DFT results

With DFT-PBEsol, we obtain for MnFeAs (space group F-43m) a cell volume per atom of 13.3 Å³/atom. In experiments on MnFeAs (P4/nmm), the volume is 14.00 Å³/atom (diffraction).

With DFT (r2SCAN), we obtain for the (11-20) surface plane of In3PSb2 (space group P-3m1) (thickness t = 6.0 Å) (remark: doubtful: it includes the strain energy of another functional's geometry) a surface energy σ of 0.60 J m-2.

With DFT (r2SCAN), we obtain for the point defect Zn_In in InPd3Sn2 (space group C2/m) (1 out of 6) a cell length a of 7.079 Å, a length of lattice vector b of 12.10 Å, a c lattice constant of 5.587 Å, an average nearest-neighbor distance at the 6-coordinate dopant site of 2.625 Å and a volume change per atom of -1.064 %.

Calculations on O4Pb3 (space group P4_2/mbc) with BEEF-vdW (remark: doubtful: it includes the strain energy of another functional's geometry) yield a formation enthalpy of -1.09 eV/atom. As measured, it has a formation enthalpy of -718.4 kJ/mol, or -1.064 eV/atom (298.15 K).

With r2SCAN+D3(BJ)-ATM+SOC, we obtain for Ag substituting for Ca in CaCuO2 (space group P4/mmm) (1 in 8) an average DOS within approximately ±0.4 eV of the Fermi level of 0.247 states/eV per atom.

With DFT (r2SCAN), we obtain for K2NiF4-type F4K2Zn a calculated max. energy gap near E_F of 5.106 eV and a calculated gap between the highest occupied and lowest unoccupied levels of 5.106 eV.

With hybrid DFT (HSE06), we obtain for the point defect Zn_In in ordered In0.25Ga0.75N (space group R3m) (1 out of 4) a calculated max. energy gap near E_F of 1.736 eV and a calculated gap between the highest occupied and lowest unoccupied levels of 0.000 eV. When In0.25Ga0.75N (alloy, P63mc) is measured, the band gap is 2.55 eV (film, 105 nm, 295 K, optical transmission).

With hybrid DFT (HSE06), we obtain for the (11-20) surface plane of ordered Hg0.75Zn0.25Te (space group R3m) (thickness t = 11.3 Å) (remark: doubtful: it includes the strain energy of another functional's geometry) a surface energy σ of 0.14 J m-2.